{"formula": "Ni3CoTe8", "sg": "R-3m", "case": "(01-12) surface, no spin", "xc": "r²SCAN", "surface energy γ [J/m²]": 0.4}
{"formula": "hexagonal MnAs", "sg": "P63/mmc", "case": "(10-13) face", "xc": "r²SCAN", "work function [eV]": 4.5}
{"formula": "orthorhombic Cs12Ag5BiCuTa5Te20Se4", "sg": "F222", "xc": "r2SCAN+rVV10", "theoretical Eg [eV]": 0.5}
{"formula": "orthorhombic Mn8CoNiPt6", "sg": "Fmm2", "xc": "r²SCAN", "net magnetic moment μ [μ_B/atom]": 0.0}
{"formula": "orthorhombic AgTaS3", "sg": "Cmcm", "xc": "r2SCAN+rVV10", "density [g cm⁻³]": 6.97, "signed distance to the hull of all other phases (positive above) [meV atom⁻¹]": -29, "E_coh per atom [eV/atom]": 4.96, "total DOS at the Fermi energy [per eV per atom]": 0.02, "measured": "AgTaS3 (phase not stated): density = 6.82 g/cm³ (orthorhombic, layered)"}
{"formula": "trigonal Na3Nb2O4", "sg": "P-3m1", "xc": "r2SCAN+rVV10", "volume per atom [Å^3/atom]": 12}
{"formula": "orthorhombic Ba3Ni2PtO9", "sg": "Pnma", "xc": "r2SCAN+U", "density [g cm⁻³]": 6.84, "signed distance to the hull of all other phases (positive above) [meV atom⁻¹]": 6}
{"formula": "Ca2ZrSnN4", "sg": "P2/c", "case": "(121) surface", "xc": "r2SCAN+D3", "VBM depth below vacuum [eV]": 3.8}
{"formula": "tetragonal YRh2Si2", "sg": "I4/mmm", "xc": "r²SCAN", "net magnetic moment μ [μ_B/atom]": 0.0}
{"formula": "tetragonal ordered Mg0.5Zn0.5O", "sg": "P4/nmm", "case": "substitutional Cu on the Mg site", "xc": "r2SCAN, against HSE06's band edges", "position of the defect's donor level below E_CBM [eV]": 2.57, "depth of the deepest Cu level [eV]": 1.30, "acceptor CTL w.r.t. VBM [eV]": 2.95}
{"formula": "In2TiO3", "sg": "Pnma", "xc": "r²SCAN", "volume per atom [Å^3/atom]": 18}
{"formula": "spinel Li2MoO4", "xc": "r²SCAN", "volume per atom [Å^3/atom]": 11, "measured": "Li2MoO4 (R-3): volume = 13.49 Å³/atom (150 K, diffraction)"}